formula  space group  system  method  V/N [Å³ per atom]  lab value
Cr₁₁Ga₂S₁₆  No. 12  -  DFT-r2SCAN  17.9  -
VAs  No. 194  -  r2SCAN+rVV10  16.5  -
Nb₂AlN₃  No. 194  -  DFT-r2SCAN  9.9  -
Bi₂Te₃  No. 165  -  optB86b-vdW  36.5  Bi2Te3 (R-3m): volume 33.87 Å³/atom (diffraction)
L21 FeCo₂Ge  -  -  DFT-r2SCAN  11.6  -
Nb₃Ru₇O₂₀  No. 11  -  DFT-r2SCAN  10.9  -
ScCoSr₂PO₃  No. 129  -  DFT-r2SCAN  15.4  -
Na2LiSb  P63/mmc  -  r2SCAN+rVV10  25.4  -
ScHf₂Ge₄VSe₁₂  No. 6  -  r2SCAN+rVV10  25.0  -
GaMg₂B  No. 164  -  DFT-r2SCAN  15.8  -
Re₂NiZn₂TeO₁₄  No. 163  -  r2SCAN+rVV10  12.5  -
Pt  No. 194  -  DFT-r2SCAN  15.3  Pt (Fm-3m): volume 15.09 Å³/atom (diffraction)
RaCoAl4  Pmma  -  DFT-r2SCAN  21.5  -
Cs2KGaF6  R-3m  -  r2SCAN+rVV10  18.7  -
In₁₄MnGeTe₈Se₁₆  No. 8  -  r2SCAN+rVV10  33.2  -
TiYbLaN₃  No. 15  -  DFT-r2SCAN  15.3  -
Sr3V2O7(O2)  Cm  -  DFT-r2SCAN  13.2  -
TaMgLaSrO₆  No. 4  -  DFT-r2SCAN  12.7  -
alpha-ZnP₂  -  -  DFT-r2SCAN  19.6  volume 19.82 Å³/atom (diffraction)
HgSe  No. 1  spin-paired calculation  r2SCAN+rVV10  29.6  HgSe (F-43m): volume 28.07 Å³/atom (diffraction)
Gd₃Si₂O₆Cl₅  No. 12  -  DFT-r2SCAN  20.0  -
SrB₂C₂  No. 140  -  DFT-r2SCAN  11.8  -
AcRh  Cmcm  -  DFT-r2SCAN  26.0  -
GaIr₂  No. 123  -  DFT-r2SCAN  14.1  -
chalcopyrite ZnSiP2  I-42d  -  r2SCAN+rVV10  18.8  -
TiHf₅C₆  No. 12  -  DFT-r2SCAN  12.1  -
ReAgCaO₅  No. 129  -  DFT-r2SCAN  16.1  -
Ta₃YO₉  No. 11  -  DFT-r2SCAN  12.4  -
C  No. 71  -  r2SCAN+rVV10  10.2  volume 10.30 Å³/atom (diffraction)
ZrCl₃  No. 12  -  r2SCAN+rVV10  25.4  -
SrSn5As4  P2/m  -  DFT-r2SCAN  27.0  -
Hf₆C₅H  No. 12  -  DFT-r2SCAN  12.5  -